Simulation summary

formula, space group, system, method, remark, result, measured
InSbS₄, Cmmm, -, GGA-PBEsol, -, E_form -0.14 eV/atom, -
Tl₃IrF₆, Fm3̄m, -, SevenNet-l3i5 (machine-learned potential), -, V/N 20.2 Å³/atom, -
Mo₆AgPt, Pm3̄, -, r²SCAN, -, calculated band gap Eg 0.00 eV, -
YAg4In, F-43m, -, PET-OMat-S (machine-learned potential), -, E_form -0.26 eV/atom, -
ZnTe, F4̄3m, -, GGA-PBE, -, Voigt–Reuss–Hill shear modulus 22.16 GPa; VRH Young's modulus 56.84 GPa; elastic stiffness c11 63.19 GPa; elastic stiffness c12 33.78 GPa; elastic stiffness c44 29.17 GPa, "shear modulus = 23.4 GPa, Young's modulus = 61.1 GPa, C11 = 71.34 GPa (cubic, single crystal, 298 K), C12 = 40.7 GPa (cubic), C44 = 30.8 GPa (cubic)"
AuCd, Pm3̄m, with the lattice vectors of AuZn, r²SCAN, -, electronic DOS in a window of about ±0.2 eV centered on the Fermi energy 0.208 states/eV per atom; average vF 16.40 10⁵ m/s; Voigt–Reuss–Hill shear modulus 35.29 GPa; VRH Young's modulus 101.5 GPa; elastic stiffness c11 274.5 GPa; elastic stiffness c12 274.1 GPa, "unstrained AuCd (bcc, Pm-3m): C11 = 90.3 GPa (single crystal, ordered), C12 = 82.9 GPa (single crystal, ordered)"
InAuO, P4/mmm, -, SevenNet-0 (machine-learned potential), doubtful: it relaxed to a cell whose proportions differ from the given one's by over 8%; without LO-TO splitting, top zone-centre optical mode 129 cm^-1, -
hcp Ag, -, -, PET-OMat-S (machine-learned potential), -, Voigt–Reuss–Hill shear modulus 24.48 GPa; VRH Young's modulus 67.15 GPa; elastic stiffness c11 118.8 GPa; elastic stiffness c12 74.16 GPa; elastic stiffness c13 64.63 GPa; elastic stiffness c33 138.6 GPa, "Ag (Fm-3m): shear modulus = 27 GPa (isotropic); Ag (fcc, Fm-3m): Young's modulus = 75.8 GPa"
Ta₃AlC₂, P6₃/mmc, "biaxial ε∥ = +1.5%, (101̄0) plane", SevenNet-0 (machine-learned potential), -, V/N 13.6 Å³/atom, "unstrained Ta3AlC2 (P63/mmc): volume = 13.32 Å³/atom (293 K, diffraction)"
Al₂Rh, P4/mmm, -, WC, -, electronic DOS in a window of about ±0.2 eV centered on the Fermi energy 0.419 states/eV per atom; average vF 7.275 10⁵ m/s, -
CsCl-type ZrRh, -, -, r²SCAN, -, electronic DOS in a window of about ±0.2 eV centered on the Fermi energy 0.878 states/eV per atom; average vF 5.711 10⁵ m/s, -
ordered Ga₀.₅Al₁.₅O₃, R3, "biaxial ε∥ = -2.4%, (0001) plane", GGA-PBE, -, V/N 8.8 Å³/atom, -
Ge2Sn9C, P3m1, -, PET-MAD-S 1.6 (machine-learned potential), -, bulk modulus K 48 GPa, -
Tl₆ClBr₅, C2/m, -, GGA-PBEsol, -, V/N 29.5 Å³/atom, -
Sr₂InVO₆, P4/mmm, -, r²SCAN+rVV10, -, electronic DOS in a window of about ±0.2 eV centered on the Fermi energy 0.076 states/eV per atom, -
Fe₅Co₂MnNi₂, P4/mmm, -, PET-OMat-S (machine-learned potential), -, elastic stiffness c11 139.9 GPa; elastic stiffness c12 146.4 GPa; elastic stiffness c13 122.8 GPa; elastic stiffness c33 179.2 GPa; elastic stiffness c44 102.3 GPa, -
ordered Sc₀.₅In₀.₂₅Al₀.₂₅N, P2/m, uniaxially strained by +2.25% along [001], HSE, -, calculated band gap Eg 2.62 eV, -
Zr2Co2PSb, R3m, -, GGA-PBE, -, calculated smallest direct gap 1.040 eV, -
TaMoS₄, P6̄m2, -, r²SCAN+D3(BJ)-ATM, -, E_form -1.15 eV/atom, -
LiMgSb, P4/nmm, -, optB88-vdW, without LO-TO splitting, top zone-centre optical mode 362 cm^-1, -
Mg₃Al₄, C2/m, "biaxial ε∥ = +2%, (001) plane", PET-MAD-S 1.6 (machine-learned potential), -, V/N 18.7 Å³/atom, -
ordered Sn₀.₃₇₅Si₀.₆₂₅, Cm, uniaxially strained by -1.2% along [100], PET-OMat-S (machine-learned potential), -, E_strain 1.229 meV atom⁻¹; applied uniaxial stress (σ > 0 for tension) -1.281 GPa, -
GaAlO₃, R32, "+1.5% biaxial strain parallel to (0001), zero out-of-plane strain", GGA-PBEsol, -, mean nearest-neighbor separation 1.918 angstrom; minimum first-shell distance around Al 1.894 angstrom; longest Al–X distance (X = first-shell neighbor) 2.000 angstrom, -
Na₃Ag₂, P4/mmm, -, GGA-PBEsol, -, V/N 24.1 Å³/atom, -
BN, F4̄3m, "-2.4% biaxial strain parallel to (001), zero out-of-plane strain", GGA-PBE, -, mean nearest-neighbor separation 1.544 angstrom; minimum first-shell distance around N 1.544 angstrom; longest N–X distance (X = first-shell neighbor) 1.544 angstrom, -
half-Heusler LiCdP, F-43m, -, revPBE, -, directionally averaged hole effective mass (harmonic mean) 0.149 m₀, -
PbGeI₄, C2/m, -, PET-OMat-S (machine-learned potential), -, V/N 39.4 Å³/atom, -
SnPb₂S₃, I4/mmm, -, SCAN, doubtful: the gap is so narrow that the bands may be crossed or inverted, calculated band gap Eg 0.12 eV, -
ordered ZnTe₀.₅Se₀.₅, P4̄m2, -, HSE06@PBE, -, calculated band gap Eg 1.69 eV, "ZnTe0.5Se0.5 (alloy, F-43m): band gap = 2.3 eV"
Na₂H, P3̄m1, -, DFT-LDA, doubtful; without LO-TO splitting, top zone-centre optical mode 526 cm^-1, -
alpha-Si₃N₄, -, -, r²SCAN+D3(BJ), -, calculated smallest direct gap 5.363 eV, "optical gap = 5.6 eV (powder, diffuse reflectance edge)"
HfGeO₄, P4̄m2, P = 20 GPa, HSE06@PBE, -, calculated smallest direct gap 2.987 eV, -